Computed values

Q: What does PBEsol give for PtPdV6Si4 (space group Pm) (-1% uniaxial strain along [010])?
A: The volume per atom is 13 Å³ per atom.

Task: estimate the HSE06 result for Zr6CSb (space group R-3).
Answer: volume per atom 21 Å³ per atom

Task: estimate the HSE06 result for Hf3V2C3N2 (space group I4/mmm).
Answer: volume per atom 11 Å³ per atom

Task: estimate the MACE-MPA-0 (machine-learned potential) result for PbNb6O16 (space group Amm2).
Answer: volume per atom 14 Å³ per atom

Task: estimate the PBEsol result for Ni3Co3Ga2 (space group Pmmm) (+3.6% biaxial strain in the (001) plane).
Answer: volume per atom 11 Å³ per atom

Task: estimate the PBEsol+D3(BJ) result for LaAu2Li2 (space group I4/mmm) (-1.6% biaxial strain in the (001) plane).
Answer: volume per atom 19 Å³ per atom

Task: estimate the r²SCAN result for TlPtSbO6 (space group P312).
Answer: volume per atom 13 Å³ per atom

Task: estimate the r²SCAN result for Cs2BaClI3 (space group Immm).
Answer: volume per atom 56 Å³ per atom

Q: What does vdW-DF2 give for LaFCl2 (space group R3m) (+1.5% uniaxial strain along [1-100])?
A: The volume per atom is 25 Å³ per atom.

Q: What does PET-OMAD-S (machine-learned potential) give for Cd2Ga2Sn3 (space group P1)?
A: The volume per atom is 23 Å³ per atom.

Q: What does HSE06+D3 give for BiSc5Se6Te3 (space group P3m1)?
A: The volume per atom is 27 Å³ per atom.

Task: estimate the AM05 result for Sc2O3 (space group P63/mmc).
Answer: volume per atom 12 Å³ per atom
As measured, Sc2O3 (Ia-3) has a volume of 11.80 Å³/atom (diffraction).

Task: estimate the rVV10 result for C14H10Br4FeS9 (space group P-1) (at 4 GPa).
Answer: volume per atom 13 Å³ per atom
In experiments on C14H10Br4FeS9 (P-1) at ambient pressure, the volume is 16.32 Å³/atom (296 K, diffraction).

Task: estimate the EAM (force field) result for CoNi3 (space group Pmmn).
Answer: volume per atom 11 Å³ per atom

Task: estimate the HSE06 result for LiTlO (space group Pmmn).
Answer: volume per atom 17 Å³ per atom

Task: estimate the PET-OMat-S+D3(BJ) (machine-learned potential) result for rock-salt RbF (space group Fm-3m) (+2% uniaxial strain along [110]).
Answer: volume per atom 23 Å³ per atom
In experiments on unstrained RbF (Fm-3m), the volume is 22.43 Å³/atom (diffraction).

Task: estimate the BEEF-vdW result for TaRhCoZn (space group I-4m2).
Answer: volume per atom 14 Å³ per atom

Task: estimate the rVV10 result for CH4N2O (space group Pnma) (remark: doubtful: two programs disagree under rVV10).
Answer: volume per atom 8 Å³ per atom

Q: What does mBEEF give for Cs2NaFeBr6 (space group Fm-3m) (remark: not the ground state)?
A: The volume per atom is 34 Å³ per atom.

Q: What does r²SCAN give for PtCu5 (space group C2/m)?
A: The volume per atom is 12 Å³ per atom.

Q: What does r²SCAN give for CoPd2 (space group Cmcm) (spins parallel)?
A: The volume per atom is 14 Å³ per atom.

Task: estimate the SevenNet-0 (machine-learned potential) result for ZrPd2Cu (space group I4/mmm).
Answer: volume per atom 16 Å³ per atom

Task: estimate the PBEsol result for Sr3In2O6 (space group I4/mmm).
Answer: volume per atom 16 Å³ per atom

Task: estimate the rSCAN result for RhSi2 (space group Fm-3m).
Answer: volume per atom 15 Å³ per atom

Q: What does r²SCAN give for Ag2CdSnSe3Te (space group Amm2)?
A: The volume per atom is 30 Å³ per atom.

Q: What does PBEsol give for Sr4O3 (space group R-3m) (at 4 GPa)?
A: The volume per atom is 19 Å³ per atom.

Task: estimate the PBEsol result for Ti3Si4Ge2 (space group C2).
Answer: volume per atom 14 Å³ per atom

Q: What does r²SCAN give for In4SbAs3Ge4S4 (space group R3m)?
A: The volume per atom is 26 Å³ per atom.

Q: What does r²SCAN give for In3AlSbP2As (space group Ima2) (+2% biaxial strain in the (001) plane)?
A: The volume per atom is 28 Å³ per atom.

Task: estimate the PBEsol result for SrPbCu4O6 (space group C2/m) (-3% uniaxial strain along [100]).
Answer: volume per atom 13 Å³ per atom

Task: estimate the PET-MAD-S 1.6 (machine-learned potential) result for Cs3AsF6 (space group Fm-3m).
Answer: volume per atom 23 Å³ per atom

Task: estimate the PBEsol result for ScAgSe2 (space group P3m1).
Answer: volume per atom 23 Å³ per atom